Calculated properties

With HSE06, we obtain for Ca substituting for Ti (3-fold site) in Ti4AlN3 (space group P63/mmc) (3.12% Ca) a theoretical energy separation between the highest filled and lowest empty states of 0.000 eV.
With HISS, we obtain for Al3InP4 (space group Cm) a theoretical largest gap near E_F of 2.723 eV and a theoretical energy separation between the highest filled and lowest empty states of 2.723 eV.
With PBEsol, we obtain for RuZr2Sr3O9 (space group P4/mmm) a density of states N(E) averaged over approximately E_F ± 0.4 eV of 0.223 states/eV per atom, a near-E_F spin polarization of -10.64 % and a largest on-site spin moment of 1.104 Bohr magnetons.
With HSE06+D3(BJ), we obtain for the (100) surface of InGaSSe (space group Pmn21) (5.8 Å film) a theoretical smallest direct gap of 1.275 eV.
With vdW-DF2, we obtain for the (10-11) surface of YAlSi2 (space group P-3m1) (16.9 Å film) a work function of 4.1 eV.
Calculations on the (1 0 0) Nb2TaO6 surface (space group P4_2/mnm) (9.8 Å film) with PBEsol yield an electron affinity of 4.8 eV.
With LDA+SOC, we obtain for a nanosheet of ScBiTe3 (space group R3m) (1 layer) (remark: doubtful: it includes the strain energy of another functional's geometry) a formation energy of -0.3 eV atom⁻¹.
With MACE-MPA-0 (machine-learned potential), we obtain for the N_C defect (next to 5 Hf and 1 Mo) in MoHf3C4 (space group P-1) (1 in 16) a substitution energy of -2.0 eV.
Calculations on the neutral V_Al defect in a sheet of AlCoCl6 (32-atom cell) with r2SCAN (remark: doubtful: the run may have ended in a false, metastable or unconverged electronic or spin state) yield an electron affinity of 7.3 eV.
Calculations on the (11-20) GaTl2LiF6 surface (space group P-3m1) (8.8 Å film) with PBEsol yield a specific surface energy of 0.1 J/m2.
Calculations on the Zn_In defect in Ga2In4As5Sb (space group P2) (1 in 8) with PBEsol yield a substitution energy of 0.4 eV.
With PBEsol+DMFT, we obtain for Co6NiMnB4 (space group Amm2) a max. long-lived d moment (PM state) of 2.454 Bohr magnetons and a largest unscreened (instantaneous) d-shell local moment of 2.929 Bohr magnetons.
Calculations on a nanosheet of GaHgTeI (space group P3m1) (2 layers) with HSEsol (remark: doubtful) yield an electron affinity of 3.7 eV.
Calculations on GaAl3P2As2 (space group P-1) with r2SCAN yield a m_e* of 0.26 m_0.
Calculations on the (1 0 0) ThNCl surface (space group P4/nmm) (12.1 Å film) with HSE06 yield a theoretical smallest direct gap of 4.228 eV.
With r2SCAN, we obtain for the Pd_Ta defect in theta-TaN (1 in 18) a lattice parameter a of 2.945 Å, a c of 2.875 Å, an average bond length at the dopant site (6 nearest neighbors) of 2.384 Å and a ΔV_atom/V_atom of 0.306 %.
With r²SCAN+SOC, we obtain for the (1 1 0) PtLaGe3 surface (space group P2/m) (12.0 Å film) (remark: doubtful: it includes the strain energy of another functional's geometry) a specific surface energy of 0.9 J/m2.
Calculations on HfPbO3 (space group R-3c) with r2SCAN yield a cell volume per atom of 14 Å^3/atom. Experiment gives HfPbO3 (Pbam) a volume of 14.12 Å³/atom (diffraction).
Calculations on the (1 1 0) InLaMgSr surface (space group F-43m) (8.4 Å film) with HSE03 yield a density of states N(E) averaged over approximately E_F ± 0.2 eV of 0.725 states/eV per atom.
With MACE-MPA-0 (machine-learned potential), we obtain for Ca12SnSi3O4 (space group Pm) (remark: doubtful) a shear modulus (VRH average) of 43.35 GPa, an E_Hill of 104.7 GPa, a Γ-point frequency of the computational cell's topmost phonon branch of 371.8 1/cm, a VRH Poisson's ratio of 0.207, a polycrystalline P-wave velocity of 6.443 km/s and a transverse acoustic velocity v_T in polycrystalline form of 3.916 km/s.
Calculations on the B_C defect in C (space group P6/mmm) (1 in 36) with rev-vdW-DF2 (remark: doubtful) yield a total spin moment per cell of 0.104 Bohr magnetons and a largest on-site spin moment of 0.006 Bohr magnetons.
With r²SCAN+rVV10, we obtain for the Mo_Sb defect in double perovskite YBa2SbO6 (space group Fm-3m) (1 in 4) (remark: doubtful: the run may have ended in a false, metastable or unconverged electronic or spin state) a substitution energy of -0.9 eV.
With r2SCAN, we obtain for the P_C defect in ζ-Fe2N-type W2C (1 in 8) a lattice parameter a of 4.754 Å, a b-axis lattice constant of 6.123 Å, a c of 5.321 Å, an average bond length at the dopant site (6 nearest neighbors) of 2.308 Å and a ΔV_atom/V_atom of 3.749 %.
Calculations on Cr2Ti2CN3 (space group R-3m) with PBEsol yield an elastic stiffness coefficient c13 of 188.1 GPa, an elastic stiffness coefficient c33 of 475.6 GPa, an elastic stiffness coefficient c44 of 187.4 GPa, a largest on-site spin moment of 1.420 Bohr magnetons, a VRH Poisson's ratio of 0.255 and a polycrystalline P-wave velocity of 9.144 km/s.